B6Eu (No. 221)
functional: AM05
bulk modulus B_0: 158 GPa
experimental value: bulk modulus 139 GPa (powder, 295 K, synchrotron X-ray diffraction to 30 GPa in neon)

titanite (CaO5SiTi) (No. 15)
functional: r2SCAN0
bulk modulus B_0: 146 GPa
experimental value: bulk modulus 131.4 GPa (titanite structure, A2/a, isothermal, high-pressure phase, fit to data above 3.6 GPa, K' fixed at 4, high-pressure X-ray diffraction)

monazite-type CrO4Pb
functional: PBE, Reuss's bound, as under hydrostatic pressure
bulk modulus B_0: 27 GPa
experimental value: bulk modulus 57 GPa (powder, 295 K, X-ray diffraction in a diamond cell)

inverse spinel CoFe2O4 (No. 74)
functional: HSE06
bulk modulus B_0: 195 GPa
experimental value: CoFe2O4 (Fd-3m): bulk modulus 185.7 GPa

hexagonal B2Ti
functional: LAK
bulk modulus B_0: 263 GPa
experimental value: bulk modulus 252 GPa (hexagonal, from single-crystal elastic constants)

NbN (Fm-3m)
functional: revPBE
bulk modulus B_0: 299 GPa
experimental value: bulk modulus 319 GPa (on a polycrystal)

kalininite (Cr2S4Zn)
functional: LDA
bulk modulus B_0: 103 GPa
experimental value: bulk modulus 96 GPa (300 K, synchrotron powder XRD in a diamond anvil cell with helium)

CrAs (Pnma)
functional: PBE0
bulk modulus B_0: 103 GPa

Yb2Ti2O7 (Fd-3m)
functional: revPBE
bulk modulus B_0: 162 GPa
experimental value: bulk modulus 219 GPa (high-pressure X-ray diffraction)

BNaO8Si3 (No. 2)
functional: optB86b-vdW
bulk modulus B_0: 74 GPa
experimental value: bulk modulus 69.8 GPa (triclinic feldspar, B ordered in T1o, single crystal, 300 K, high-pressure single-crystal X-ray diffraction)

GdAl2 (Fd-3m)
functional: revPBE
bulk modulus B_0: 72 GPa
experimental value: bulk modulus 75.3 GPa

chalcopyrite AgGaSe2 (No. 122)
functional: rev-vdW-DF2
bulk modulus B_0: 54 GPa
experimental value: bulk modulus 54.8 GPa (chalcopyrite)